Computed values

| crystal | space group | system | functional | calculated electronic band gap [eV] | lab value |
|---|---|---|---|---|---|
| ordered HgSe0.5Te0.5 | P-4m2, #115 | - | HSE06 | 0.00 | - |
| Mg2Hf2SbAs | Cmcm | - | BLYP | 0.00 | - |
| LaZnAsN | P63mc | - | GAM | 0.00 | - |
| Nb2ZrC3 | Immm, #71 | (010) slab, 4.5 Å thick film | r²SCAN | 0.00 | - |
| ordered HfSe1.2Te0.8 | Cm, #8 | 2D form, 1-layer slab | rVV10 | 0.00 | - |
| Ba2SrMg3O6 | C2 | - | WC | 3.09 | - |
| Zn2BeSeTe2 | P3m1, #156 | (11-20) slab, 10.2 Å thick film | BEEF-vdW | 1.81 | - |
| NiTa6Ge2 | P-62m, #189 | - | PBEsol+DMFT | 0.00 | - |
| SrTe3 | P-421m | (100) surface, 11.6 Å film | LDA | 1.00 | - |
| PtZrGe | P63mc, #186 | (11-20) slab, 4.3 Å thick film | r2SCAN+SOC | 0.00 | - |
| MoNb2Zr | P4/mmm, #123 | - | HSE06 | 0.00 | - |
| barium chromate (BaCrO4) | I41/a, #88 | - | DD-RSH-CAM | 5.92 | BaCrO4 (Pnma): band gap 2.63 eV (powder, UV-visible diffuse reflectance) |
| NbPtCuNi3 | R3m | - | PBEsol | 0.00 | - |
| InSnSb | P3m1 | (11-20) surface, 6.4 Å film | HISS+SOC | 0.00 | - |
| NbNiSn | F-43m | (110) surface, 8.4 Å film | r²SCAN | 0.00 | - |
| Bi2LaSb2 | Cmcm, #63 | - | HISS | 0.00 | - |